Simulation summary

[GGA-PBE] TiCu [R-3m] (remark: doubtful: it includes the strain energy of another functional's geometry): energy of formation = 0.13 eV per atom [experiment: TiCu (P4/nmm): formation enthalpy -19.2 kJ/mol, or -0.0995 eV/atom (powder, high-temperature calorimetry)]
[GGA-PBEsol] tetragonal InGa2P3 [I-4m2, #119]: elastic Debye temperature = 373.7 K
[GGA-PBEsol] wurtzite GaN [P63mc], +1.5% biaxial strain in the (0001) plane: strain normal to the (0001) plane = -0.710 %
[WC] tetragonal MnFePt6 [P4/mmm, #123]: net moment = 1.08 μB per atom
[HSE06 hybrid DFT] Ti2S2Se, ultrathin sheet (remark: doubtful: this k-mesh is coarse for a metal): work function = 4.43 eV
[optB86b-vdW] Au: bulk modulus = 159 GPa [experiment: bulk modulus 180 GPa (fcc)]
[GGA-PBEsol] monoclinic ordered CoGe0.5Si0.5 [P2_1, #4], applied [010]–[001] shear of +2.25%: mean distance to the nearest neighbour = 2.318 Å, shortest distance from Ge to its first shell of neighbours = 2.338 Å, longest distance from Ge to its first shell of neighbours = 2.830 Å
[GGA-PBEsol] IrPt [R-3m]: volume = 14.5 Å³ per atom
[r2SCAN meta-GGA] orthorhombic BaFe2C2O7 [Cmcm, #63]: net moment = 0.00 μB per atom
[GGA-PBE] tetragonal ordered Hf0.25Ti0.25Zr0.5O2 [I-42m, #121], under biaxial strain of -0.75% in the (110) plane: volume = 11.2 Å³ per atom
[PET-OMat-S (machine-learned potential)] TiO2(B) [C2/m, #12], pressure: 4 GPa (remark: without LO-TO splitting): top optical phonon = 845 cm⁻¹ [experiment: TiO2 (C2/m): highest zone-centre phonon 857 cm⁻¹ (nanostructure, Raman spectroscopy)]
[PET-OMat-S (machine-learned potential)] tetragonal Sr2FeO3Cl [P4/nmm, #129], -1.5% uniaxial deformation along [110]: volume = 16.4 Å³ per atom [experiment: unstrained Sr2FeO3Cl (P4/nmm): volume 15.72 Å³/atom (diffraction)]
[MS2] CoAg2Cu [Pmm2]: calculated band gap = 0.00 eV
[GGA-PBE] trigonal HfNb2N3 [P-3m1, #164]: density of states within about 0.2 eV of the Fermi level = 0.438 states/eV per atom
[GGA-PBE] tetragonal Ca2In3As3 [P4mm, #99]: density of states within about 0.2 eV of the Fermi level = 0.281 states/eV per atom
[DFT-LDA] orthorhombic AlBN2 [Pmm2, #25], pressure: 4 GPa: volume = 10.1 Å³ per atom